Computed values

According to r2SCAN+rVV10, Si$_{2}$Sb$_{2}$Te [P$\bar{6}$m2] has a volume of 26 A^3/atom.
At the DD-r2SCANH with spin-orbit coupling level, double perovskite Ba$_{2}$ZnMoO$_{6}$ shows an E$_{g}$^dir − E$_{g}$ (DD-r2SCANH) of 0.08 eV.
According to r2SCAN+U, NiSbO$_{3}$ [R$\bar{3}$] has a B$_{0}$ of 154 GPa.
According to r²SCAN, the (110) surface of ScFe2 [Fd-3m] has a surface energy σ of 2.1 J m-2.
At the r2SCAN+U level, ε-Fe$_{2}$O$_{3}$ shows a modulus of elasticity in shear of 65.6 GPa and an E of 176 GPa. Experimentally, Fe2O3 (R-3c) has a Young's modulus of 228 GPa (298 K). Experimentally, Fe2O3 (hematite, R-3c) has a shear modulus of 95.2 GPa.
According to r2SCAN+rVV10, Fe$_{3}$PS$_{6}$ [Cm] has a modulus of elasticity in shear of 12 GPa and an E of 31 GPa.
At the r2SCAN+rVV10 level, V$_{2}$MoS$_{6}$ [P3m1] shows a volume of 18 A^3/atom.
At the r²SCAN level, the (001) surface of YFe5P3 [Pnma] shows a work function Φ of 4.0 eV.
At the r2SCAN+DMFT at 600 K with a fixed double counting, paramagnetic level, Nb$_{3}$CrMn$_{2}$Si$_{3}$ [Amm2] (double counting: fixed, bands: r2scan, kelvin: 600) shows a paramagnetic DMFT band gap of 0.0 eV, a largest PM-state long-lived site magnetic moment along one axis calculated with DMFT of 1.00 μB and a maximum DMFT instantaneous local moment √⟨m_z²⟩ of 2.19 μB.
According to HSE06, HgZn$_{4}$Se$_{5}$ [I$\bar{4}$] has a calculated bandgap energy of 1.8 eV.
According to r²SCAN, Sr$_{3}$GaSb$_{3}$ [C2/m] (spin-unpolarized) has a formation energy per atom of -1.0 eV atom⁻¹.
At the r2SCAN+rVV10 level, Cu$_{2}$Ni$_{3}$S$_{4}$ [P$\bar{3}$m1] shows a formation energy per atom of -0.3 eV atom⁻¹.
According to r2SCAN+U, Cr(OH)Cl$_{2}$·H$_{2}$O [I4$_{1}$] (remark: not an altermagnet) has a degree of spin polarisation of a current flowing in the best direction of 0.00 %, a maximum altermagnetic spin splitting of 0.00 eV and an avg. altermagnetic splitting ΔE$_{avg}$ of 0.000 eV.
According to r2SCAN, quasi-harmonic to first order, Sr2Hf7O16 [R-3] has a mean linear thermal expansion coefficient at room temperature from r2SCAN of 6.9 ppm/K, a mean α$_{L}$ (r²SCAN, 300–1000 K) of 8.1 ppm/K, a Grüneisen γ (300 K, r²SCAN) of 1.56, a (∂P/∂T)_V at room temperature (r2SCAN) of 4.01 MPa/K, a coefficient of thermal expansion α$_{a}$ in the a direction at room temperature calculated with r2SCAN of 7.0 ppm/K and an axial thermal expansivity along b at room temperature from r²SCAN of 7.0 ppm/K.
According to r²SCAN, Al$_{2}$BN$_{3}$ [R3m] has a formation energy per atom of -1.2 eV atom⁻¹.
At the r²SCAN level, BaAu$_{2}$SiS$_{4}$ [I222] shows a density of 5.77 g/cm^3, an energy above the lowest-energy combination of other phases of 26 meV per atom and an atomisation energy per atom of 4.17 eV atom⁻¹.
According to r²SCAN, Pt$_{2}$P [P2$_{1}$] (spin-unpolarized) has a volume of 16 A^3/atom.
At the r²SCAN level, AlRhZrO$_{5}$ [Pc] shows a volume of 10 A^3/atom.
At the r2SCAN+rVV10 level, GaCrMoTe$_{4}$ [P3m1] (remark: the magnetic order is undecided) shows a net magnetic moment μ of 0.5 μB/atom.
At the rev-vdW-DF2 level, Tb2SI2 [R-3m] shows a volume of 30 A^3/atom.
At the r²SCAN level, La$_{3}$InO$_{6}$ [R$\bar{3}$] shows a formation energy per atom of -3.2 eV atom⁻¹.
According to r2SCAN+rVV10, IrO(AsO$_{4}$) [P2$_{1}$2$_{1}$2$_{1}$] has a formation energy per atom of -1.0 eV atom⁻¹.
At the r²SCAN level, BaCo$_{4}$N$_{2}$ [P$\bar{1}$] (remark: the magnetic order is undecided) shows a maximum local moment m$_{max}$ of 1.98 μB, a μ_0M_s of 0.87 T, a magnitude of the spin polarisation of the Fermi-level density of states of 35 % and a magnetic energy difference ΔE = E$_{other}$ − E$_{FM}$ (lowest-energy other order) of 0.0 meV per magnetic atom.
According to r²SCAN, WCo$_{3}$B$_{2}$ [R$\bar{3}$m] has a volume of 9 A^3/atom.
At the G0W0@r2SCAN, before the exciton level, C$_{5}$H$_{5}$N$_{3}$S$_{3}$ [C2/c] shows a calculated fundamental gap from G0W0 without electron–hole interaction of 4.25 eV.
At the HSE06 level, KLaVWO$_{6}$ [R$\bar{3}$] shows a maximum local moment m$_{max}$ of 2.10 μB and a magnetic energy difference ΔE = E$_{other}$ − E$_{FM}$ (lowest-energy other order) of -35.9 meV per magnetic atom.
According to r²SCAN, YPdPt$_{6}$Al$_{4}$ [I$\bar{4}$m2] has a modulus of elasticity in shear of 55 GPa and an E of 151 GPa.
At the G0W0 with spin-orbit coupling level, HgCd$_{3}$Te$_{4}$ [P$\bar{4}$3m] shows a calculated bandgap energy of 1.0 eV. Experimentally, Cd0.75Hg0.25Te (alloy, F-43m) has an optical gap of 1.15 eV (film, electrodeposited as x = 0.72, annealed at 300 C with Hg loss, optical absorption).
According to r2SCAN+DMFT at 600 K with a fixed double counting, MgNbFe$_{2}$P$_{2}$ [P4/nmm] (double counting: fixed, bands: r2scan, kelvin: 600) has a magnetic-ion contribution to the states at the poorer edge of the DMFT gap (0 if there is no gap or a wide band sets it) of 0.00 %.
According to PBEsol, MnNb15O11 [P4/mmm] has a modulus of elasticity in shear of 118 GPa and an E of 304 GPa.
According to r²SCAN, CsAs$_{2}$Cl$_{7}$ [Pnma] has a formation energy per atom of -1.1 eV atom⁻¹.
According to r²SCAN, TaCoB$_{2}$ [Pnma] has a formation energy per atom of -0.6 eV atom⁻¹.